Computed values

compound  space group  system  method  result  expt.
ScIn3Ga2N6  #156  -  DFT-r2SCAN  lattice parameter along the a axis 3.415 Å; lattice parameter c 16.61 Å  -
Mg4PbP2As2  #123  Ge on the As site (4-fold site), on 1 of 8 sublattice sites  DFT-r2SCAN  lattice parameter along the a axis 4.390 Å; lattice parameter c 11.50 Å; average distance from the dopant site to its 4 nearest neighbors 3.191 Å; ΔV/V (per-atom volumes) 0.165 %  -
GeSi2  Fmmm  As substituting for Ge (next to 2 Ge and 2 Si), 1 in 12  DFT-r2SCAN  lattice parameter along the a axis 3.895 Å; b-axis length 9.473 Å; lattice parameter c 28.83 Å; average distance from the dopant site to its 4 nearest neighbors 2.464 Å; ΔV/V (per-atom volumes) 0.197 %  -
Sc2Ag3Ga2  #12  Zn on the Ga site, on 1 of 8 sublattice sites  DFT-r2SCAN  lattice parameter along the a axis 4.107 Å; b-axis length 18.96 Å; lattice parameter c 3.265 Å; average distance from the dopant site to its 11 nearest neighbors 2.835 Å; ΔV/V (per-atom volumes) -0.054 %  -
EuAu5  #191  -  DFT-PBEsol  lattice parameter along the a axis 5.526 Å; lattice parameter c 4.617 Å  a = 5.576, c = 4.575 Å (diffraction)
BaAg2BSe4  #121  Al on the B site, on 1 of 4 sublattice sites  DFT-r2SCAN  lattice parameter along the a axis 6.933 Å; lattice parameter c 8.058 Å; average distance from the dopant site to its 4 nearest neighbors 2.364 Å; ΔV/V (per-atom volumes) 2.668 %  -
SrCa2Au  #123  -  DFT-r2SCAN  lattice parameter along the a axis 3.757 Å; lattice parameter c 9.835 Å  -
NbMo3S3Se5  #8  -  r2SCAN+D3(BJ)  lattice parameter along the a axis 25.95 Å; b-axis length 3.297 Å; lattice parameter c 5.704 Å  -
TaWIr3Co3  Amm2  Ru substituting for Ir (site 1 of 2), 1 in 12  DFT-r2SCAN  lattice parameter along the a axis 4.279 Å; b-axis length 5.394 Å; lattice parameter c 9.164 Å; average distance from the dopant site to its 12 nearest neighbors 2.652 Å; ΔV/V (per-atom volumes) -0.156 %  -
Cd5ZnSe2Te4  #156  As on the Te site (site 2 of 4), on 1 of 16 sublattice sites  DFT-r2SCAN  lattice parameter along the a axis 4.458 Å; lattice parameter c 22.02 Å; average distance from the dopant site to its 4 nearest neighbors 2.546 Å; ΔV/V (per-atom volumes) -1.067 %  -
Cd3ZnS3Te  #160  Se on the Te site, on 1 of 4 sublattice sites  DFT-r2SCAN  lattice parameter along the a axis 8.313 Å; lattice parameter c 10.31 Å; average distance from the dopant site to its 4 nearest neighbors 2.583 Å; ΔV/V (per-atom volumes) -1.372 %  -
ScPt2Si2  #129  Ti on the Sc site, on 1 of 8 sublattice sites  DFT-r2SCAN  lattice parameter along the a axis 3.881 Å; lattice parameter c 10.65 Å; average distance from the dopant site to its 16 nearest neighbors 3.143 Å; ΔV/V (per-atom volumes) -0.785 %  -
TbAl2Si2  P-3m1  -  DFT-PBEsol  lattice parameter along the a axis 4.155 Å; lattice parameter c 6.553 Å; mass per unit volume 4.559 g/cm^3; avg. NN distance rNN 2.577 Å; minimum interatomic distance 2.490 Å  a = 4.184, c = 6.596 Å (diffraction)
Cu2Sb-type MnAlGe  P4/nmm  Ru substituting for Mn, 1 in 8  DFT-r2SCAN  lattice parameter along the a axis 3.902 Å; lattice parameter c 5.933 Å; average distance from the dopant site to its 12 nearest neighbors 2.668 Å; ΔV/V (per-atom volumes) 1.404 %  -
GaAl3P4  #25  Zn on the Al site (site 1 of 2), on 1 of 12 sublattice sites  DFT-r2SCAN  lattice parameter along the a axis 3.868 Å; b-axis length 7.726 Å; lattice parameter c 5.457 Å; average distance from the dopant site to its 4 nearest neighbors 2.366 Å; ΔV/V (per-atom volumes) -0.185 %  -
zinc-blende BeS  F-43m  Si substituting for Be, 1 in 27  DFT-r2SCAN  lattice parameter along the a axis 4.913 Å; average distance from the dopant site to its 4 nearest neighbors 2.421 Å; ΔV/V (per-atom volumes) 2.500 %  -
Co3PtCu4  #10  -  DFT-r2SCAN  lattice parameter along the a axis 5.275 Å; b-axis length 2.619 Å; lattice parameter c 6.921 Å  -
Co3Si  #194  Ti on the Co site, on 1 of 18 sublattice sites  DFT-r2SCAN  lattice parameter along the a axis 4.941 Å; lattice parameter c 3.940 Å; average distance from the dopant site to its 12 nearest neighbors 2.494 Å; ΔV/V (per-atom volumes) 2.456 %  -
NiCu8Ga6  #148  -  DFT-r2SCAN  lattice parameter along the a axis 6.898 Å; lattice parameter c 14.92 Å; mass per unit volume 7.982 g/cm^3; avg. NN distance rNN 2.466 Å; minimum interatomic distance 2.463 Å  -
CuAs7PS7Br  P21/c  -  r2SCAN+D3(BJ)  lattice parameter along the a axis 9.642 Å; b-axis length 13.34 Å; lattice parameter c 13.75 Å; angle between the a and c axes of the conventional cell 96.41 degrees  a = 9.63, b = 13.295, c = 13.738 Å (single crystal, 123 K, single-crystal X-ray diffraction, on the paper's own axes)
Hf4CN  #109  O on the N site, on 1 of 6 sublattice sites  DFT-r2SCAN  lattice parameter along the a axis 7.587 Å; lattice parameter c 6.592 Å; average distance from the dopant site to its 6 nearest neighbors 2.263 Å; ΔV/V (per-atom volumes) -0.074 %  -
Cd2SnGeP4  I-4  Bi substituting for Sn, 1 in 4  DFT-r2SCAN  lattice parameter along the a axis 5.863 Å; lattice parameter c 11.33 Å; average distance from the dopant site to its 4 nearest neighbors 2.687 Å; ΔV/V (per-atom volumes) 1.502 %  -
WPd5Cu4  P4/mmm  -  DFT-r2SCAN  lattice parameter along the a axis 2.802 Å; lattice parameter c 17.32 Å; mass per unit volume 11.84 g/cm^3; avg. NN distance rNN 2.616 Å; minimum interatomic distance 2.585 Å  -
PdNiZn5  #123  -  DFT-r2SCAN  lattice parameter along the a axis 4.142 Å; lattice parameter c 5.799 Å  -
Sr6RhPt  #163  Al on the Pt site, on 1 of 4 sublattice sites  DFT-r2SCAN  lattice parameter along the a axis 7.410 Å; lattice parameter c 14.40 Å; average distance from the dopant site to its 6 nearest neighbors 3.278 Å; ΔV/V (per-atom volumes) 2.698 %  -
BaPtIn3  #129  -  DFT-r2SCAN  lattice parameter along the a axis 4.859 Å; lattice parameter c 11.45 Å; mass per unit volume 8.319 g/cm^3; avg. NN distance rNN 2.943 Å; minimum interatomic distance 2.659 Å  -
BaIrRhSi2  #119  -  DFT-r2SCAN  lattice parameter along the a axis 4.117 Å; lattice parameter c 12.14 Å  -
Ti4Rh5Cu  #123  Co on the Cu site, on 1 of 4 sublattice sites  DFT-PBEsol  lattice parameter along the a axis 3.116 Å; lattice parameter c 14.48 Å; average distance from the dopant site to its 10 nearest neighbors 2.627 Å; ΔV/V (per-atom volumes) -0.034 %  -
K3Na3Bi2  P3m1  Cs substituting for K (next to 4 Bi, 1 K and 6 Na), 1 in 12  DFT-HSE06  lattice parameter along the a axis 5.685 Å; lattice parameter c 10.98 Å; average distance from the dopant site to its 11 nearest neighbors 3.822 Å; ΔV/V (per-atom volumes) 1.961 %  -
Co2Sb3  R-3c  -  DFT-r2SCAN  lattice parameter along the a axis 6.484 Å; lattice parameter c 15.72 Å; mass per unit volume 8.410 g/cm^3; avg. NN distance rNN 2.506 Å; minimum interatomic distance 2.506 Å  -
Mo4Se7S  R3m  N substituting for Se (site 3 of 3), 1 in 14  r2SCAN+D3(BJ)  lattice parameter along the a axis 6.534 Å; lattice parameter c 19.25 Å; average distance from the dopant site to its 3 nearest neighbors 1.990 Å; ΔV/V (per-atom volumes) -2.033 %  -
Tl2Cu2ZrS4  #2  -  DFT-r2SCAN  lattice parameter along the a axis 3.781 Å; b-axis length 7.182 Å; lattice parameter c 7.694 Å  -